DFT results

SnSi7 in P3m1, +3.6% biaxial strain in the (0001) plane, other dimensions held by GFN1-xTB (tight binding) → calculated smallest direct gap 0.286 eV
Sr<sub>2</sub>ZnPbS<sub>4</sub> in P2/m by HSE06 → calculated smallest direct gap 2.962 eV
BeZnGe<sub>2</sub>N<sub>4</sub> in I-4 by BEEF-vdW → calculated smallest direct gap 2.299 eV
Sr<sub>4</sub>PBiO in I4mm by HISS → calculated smallest direct gap 1.978 eV
SnSi<sub>2</sub> in I4<sub>1</sub>/amd, (001) plane strained biaxially by -2.25%, remaining dimensions unchanged by TASK → calculated smallest direct gap 0.544 eV
silicon phosphide (SiP) in P-3m1, (0001)-plane biaxial strain: -2% by optB88-vdW → calculated smallest direct gap 2.056 eV; vs experimental value: unstrained SiP (Cmc21): band gap = 1.71 eV
RhAsTe in P2<sub>1</sub>3 by DD-RSH-CAM → calculated smallest direct gap 1.147 eV
aluminum telluride (Al<sub>2</sub>Te<sub>3</sub>) in Cc, under 2 GPa by HSE06 → calculated smallest direct gap 2.151 eV; vs experimental value: Al2Te3 (wurtzite, P63mc) at ambient pressure: optical gap = 2.2 eV (300 K)